compound, space group, case, method, remark, top optical phonon [cm⁻¹], measured
HfGeO₄, "P4/mmm, tetragonal", -, MACE-MPA-0 (machine-learned potential), without LO-TO splitting, 659, -
MgZnO₂, "Pmc2₁, orthorhombic", under uniaxial strain of +0.8% in the [100] direction, PET-MAD-S 1.6 (machine-learned potential), without LO-TO splitting, 559, -
La2Si2O7, P21/m, -, GGA-PBEsol, without LO-TO splitting, 1001, -
SnS, "P6₃mc, hexagonal", lattice fixed to that of PbS, rev-vdW-DF2, without LO-TO splitting, 235, -
Al₂Ru, "Fm3̄m, cubic", -, PET-OMAD-S (machine-learned potential), without LO-TO splitting, 325, -
Ga7AlP8, P-4m2, -, GGA-PBEsol, without LO-TO splitting, 460, -
Ta₂SnTiO₈, "I4̄2m, tetragonal", -, GGA-PBE, without LO-TO splitting, 764, -
SiO₂, "Imma, orthorhombic", under biaxial strain of -0.8% in the (100) plane, GGA-PBE, without LO-TO splitting, 1232, unstrained SiO2 (P42/mnm): highest zone-centre phonon 966.2 cm⁻¹ (Raman)
TaW, "Cmmm, orthorhombic", "+2.4% biaxial strain in (001), no Poisson relaxation", rev-vdW-DF2, without LO-TO splitting, 175, -
NiRu, "P4/mmm, tetragonal", -, revPBE, without LO-TO splitting, 221, -
SiGe, "P6̄m2, hexagonal", under uniaxial strain of -1% in the [112̄0] direction, GFN1-xTB (tight binding), without LO-TO splitting, 382, "Si0.5Ge0.5 (diamond-type random alloy, Fd-3m): highest zone-centre phonon 490 cm⁻¹ (film, 300 K, Raman scattering)"
AgLiTe, "Pnma, orthorhombic", -, PET-OMat-S (machine-learned potential), without LO-TO splitting, 311, -
cubic Rb₂TeI₆, -, -, revPBE+D3(BJ), without LO-TO splitting, 163, -
AgNaO, "P4/mmm, tetragonal", under 2.5 GPa, GGA-PBEsol, without LO-TO splitting, 630, -
Sr₂BiNbS₆, "P4/mmm, tetragonal", -, MACE-MPA-0 (machine-learned potential), without LO-TO splitting, 354, -
Sn₃GeO₈, "Cmmm, orthorhombic", -, GGA-PBEsol, without LO-TO splitting, 755, -
CdHg₂SeTe₂, "P3m1, trigonal", strained +5.4% in shear between [11̄00] and [112̄0], GGA-PBE, without LO-TO splitting, 148, -
TaCdSe₂, "P6̄m2, hexagonal", -, GGA-PBE, without LO-TO splitting, 268, -
Zn3S2Te, I-4m2, -, LDA, without LO-TO splitting, 330, -
ScAlN₂, "R3̄m, rhombohedral", -, GGA-PBEsol, without LO-TO splitting, 680, -
PtNi₂, "I4/mmm, tetragonal", -, GGA-PBEsol, without LO-TO splitting, 263, -
Ge₅Si, "Imm2, orthorhombic", -, r²SCAN, without LO-TO splitting, 396, -
tetragonal InTe, -, -, GGA-PBE, without LO-TO splitting, 176, -
TiNbRu2, Fm-3m, at 5 GPa, GGA-PBE, without LO-TO splitting, 225, -
Sc₂BN₃, "P3̄m1, trigonal", -, r²SCAN, without LO-TO splitting, 766, -
rock-salt AgCl, -, under uniaxial strain of +3% in the [001] direction, LDA, without LO-TO splitting, 146, "unstrained AgCl (Fm-3m): highest zone-centre phonon 119 cm⁻¹ (25 K, far-infrared reflection)"
BSb, "P6̄m2, hexagonal", -, rev-vdW-DF2, without LO-TO splitting, 715, -
W₇Ru, "P4̄m2, tetragonal", -, PET-OMat-S (machine-learned potential), without LO-TO splitting, 241, -
Pb₄SeS₃, "Pm3̄m, cubic", -, WC, without LO-TO splitting, 113, -
MgPb₂S₂Se, "Immm, orthorhombic", -, GGA-PBE, without LO-TO splitting, 207, -
LaNaO2, R-3m, -, GGA-PBEsol, without LO-TO splitting, 477, -
InAl₂P₃, "P3m1, trigonal", -, LDA, without LO-TO splitting, 443, -